Computed values

According to r2SCAN, ordered CsPbI1.75Cl1.25 (No. 6) has an enthalpy of formation of -1.49 eV per atom.
According to HSE06, ordered Cd0.2Hg0.2Mg0.1Zn0.5Se (No. 6) has a median energy of optical transitions of 5.967 eV.
At the optB88-vdW level, a Se atom occupying a S lattice site (site 1 of 3) in ordered GeSb2S1.5Te2.5 (No. 8) (1-in-9 replacement) (remark: doubtful: it includes the strain energy of another functional's geometry) shows a ΔE_sub of 0.22 eV.
According to LDA, the (010) surface plane of NiSn2 (No. 62) (8.0 Å slab) (remark: doubtful: it includes the strain energy of another functional's geometry) has an E_surf of 1.06 J/m².
According to SCAN0, a Ge atom occupying a Sb lattice site (8-fold site) in Cs6AlSb3 (No. 11) (1-in-12 replacement) has a total spin magnetic moment of the cell of 1 μB and a maximum spin magnetic moment on a single atom of 0.284 μB.
According to HSE06, the (100) surface plane of Na4OI2 (No. 139) (11.6 Å slab) has a conduction band minimum below the vacuum level of 1.97 eV.
At the r2SCAN level, K substituting for La in monoclinic LaTaO4 (P21/c) (1 in 4) shows a total spin magnetic moment of the cell of 2 μB and a maximum spin magnetic moment on a single atom of 0.628 μB.
At the HSE06 level, Au3CuIn (P21/c) shows a calculated band-gap energy of 0.00 eV.
At the PBEsol level, the neutral In vacancy in Pd2InO4 (No. 88) (relative to the pure elements, supercell of 28 atoms) shows an energy of formation of 6.85 eV.
At the rev-vdW-DF2 level, ZrTi2V6Mn3 (No. 71) (remark: doubtful: it includes the strain energy of another functional's geometry) shows a mixing energy relative to TiV2Mn and ZrV2Mn in the Immm structure of 3.289 meV per atom.
At the r2SCAN level, a Cd atom occupying an In lattice site in YSc2InN4 (No. 65) (1-in-6 replacement) shows an a of 6.512 Å, a lattice parameter b of 9.363 Å, a lattice parameter c of 3.300 Å, a mean distance between the dopant and its 6 nearest neighbours of 2.363 Å and a relative change in mean atomic volume of 0.148 %.
At the SevenNet-l3i5 (machine-learned potential) level, the (0001) surface plane of MoPt3Ni3 (No. 176) (8.6 Å slab) shows an E_surf of 1.68 J/m².
According to r2SCAN, Ti2MoGe2 (P4/mbm) has an a of 6.638 Å, a lattice parameter c of 3.532 Å, a ρ of 7.191 g/cm3, a mean nearest-neighbor separation of 2.536 Å and a shortest interatomic distance of 2.489 Å.
At the WC level, neutral N in an interstitial position in RhPtNiAl3 (No. 99) (relative to the pure elements, supercell of 24 atoms) (remark: doubtful: it includes the strain energy of another functional's geometry) shows an energy of formation of 0.56 eV.
At the r2SCAN level, Sc2GeN (No. 194) shows a mean density of states in a window of roughly ±0.2 eV centred on E_F of 0.277 states/eV per atom.
According to r²SCAN+D3(BJ), the (001) surface plane of Ba2Si (No. 62) (19.9 Å slab) has an E_surf of 0.55 J/m².
According to HSEsol, the (11-20) surface plane of MgCN2 (No. 194) (8.1 Å slab) has a conduction band minimum below the vacuum level of 1.67 eV.
Measurements on ZnTe (P63mc) find a band gap of 2.3 eV (nanostructure, micro-photoluminescence of single nanowires at room temperature). According to HISS, wurtzite ZnTe (P63mc) has a calculated width of the largest electronic gap close to E_F of 2.662 eV and a calculated occupied-unoccupied gap of 2.662 eV.
At the HSE06 level, a W atom occupying a vanadium lattice site in HfVGa (No. 74) (1-in-12 replacement) shows a ΔE_sub of 0.20 eV.
According to PBEsol, the (001) surface of Co2PtNi8 (C2/m) (16.1 Å film) has an E_surf of 2.94 J/m².
According to PBEsol, the (10-10) surface plane of Fe2Co3Ge (No. 164) (3.4 Å slab) has a mean density of states in a window of roughly ±0.2 eV centred on E_F of 0.974 states/eV per atom and a degree of spin polarisation around E_F of -59.60 %.
At the LDA level, the (110) surface plane of Cu2HgSiSe2Te2 (No. 42) (8.9 Å slab) (remark: doubtful: it includes the strain energy of another functional's geometry) shows an E_surf of 0.72 J/m².
At the HISS level, the (100) surface of SrZnOTe (Cmc21) (10.6 Å film) (remark: doubtful: it includes the strain energy of another functional's geometry) shows an E_surf of 0.49 J/m².
At the SevenNet-0 (machine-learned potential) level, In4PAs3 (Cm) shows an enthalpy of formation of -0.22 eV per atom.